Calculated properties

We ran DFT-PBEsol on the point defect Zn(Pd) in Pd3Cu4 (R-3, #148) (16.7% Zn-doped) and found that its unit-cell parameter c is 5.203 Å, its mean dopant-site bond length (CN = 14) is 2.748 Å and its volume change per atom is -0.602 %.

We ran DFT-r2SCAN on Sb substituting for Bi in La5Rh2Bi (Fmmm) (1 in 4) and found that its unit-cell parameter c is 14.02 Å, its mean dopant-site bond length (CN = 10) is 3.470 Å and its volume change per atom is -0.549 %.

We ran DFT-r2SCAN on ZrTaNi2Ge4 (P4mm, #99) (remark: doubtful: a missing or small moment may come from starting with too little spin, or none) and found that its unit-cell parameter c is 8.897 Å.

When MoSi3C4 (Fmm2) is calculated with DFT-r2SCAN, the unit-cell parameter c is 8.941 Å, the theoretical density is 4.203 g/cm^3, the average nearest-neighbor distance is 1.918 Å and the average bond length from Mo to its 4 closest atoms is 2.062 Å.

We ran DFT-r2SCAN on Rb2SnTe5 (Fmmm, #69) and found that its unit-cell parameter c is 15.73 Å.

When Br substituting for O (4-fold site) in T′-La2CuO4 (I4/mmm) (25% Br) is calculated with DFT-PBEsol (remark: doubtful), the unit-cell parameter c is 14.81 Å.

We ran DFT-r2SCAN on the point defect W(Cr) in chromium nitride (I4/m, #87) (1 of 12 replaced) (remark: doubtful) and found that its unit-cell parameter c is 3.098 Å.

When CePdGa6 (P4/mmm, #123) is calculated with DFT-PBEsol (remark: doubtful), the unit-cell parameter c is 7.841 Å. In experiments on it, a = 4.345, c = 7.917 Å (layered tetragonal, single crystal X-ray diffraction).

We ran DFT-r2SCAN on the point defect Pd(Sn) in delta-AuSn (25% Pd-doped) (remark: doubtful) and found that its unit-cell parameter c is 5.700 Å.

When In substituting for Sc in ScZrS (P4/nmm) (1 in 8) is calculated with DFT-r2SCAN (remark: doubtful), the unit-cell parameter c is 9.241 Å.

When C7NH3S (P1, #1) is calculated with r2SCAN+D3(BJ), the unit-cell parameter c is 12.21 Å, the average nearest-neighbor distance is 1.248 Å and the average bond length from S to its 2 closest atoms is 1.742 Å.

We ran DFT-r2SCAN on the point defect Te(Pb) (3-fold site) in minium (red lead) (1 of 12 replaced) and found that its unit-cell parameter c is 6.829 Å, its mean dopant-site bond length (CN = 3) is 1.944 Å and its volume change per atom is -0.307 %.

When the point defect Pb(Lu) in LiLuC2O6 (R-3, #148) (1 of 4 replaced) is calculated with DFT-r2SCAN (remark: doubtful), the unit-cell parameter c is 15.70 Å.

We ran DFT-r2SCAN on LuPtSi (Fdd2, #43) and found that its unit-cell parameter c is 14.29 Å, its theoretical density is 11.46 g/cm^3, its average nearest-neighbor distance is 2.587 Å and its average bond length from Pt to its 3 closest atoms is 2.351 Å.

We ran DFT-r2SCAN on SrAu2AlSn (P4/nmm, #129) (remark: doubtful: two programs disagree under PBEsol) and found that its unit-cell parameter c is 11.00 Å.

We ran DFT-r2SCAN on strontium peroxide (Cmcm, #63) and found that its unit-cell parameter c is 4.893 Å.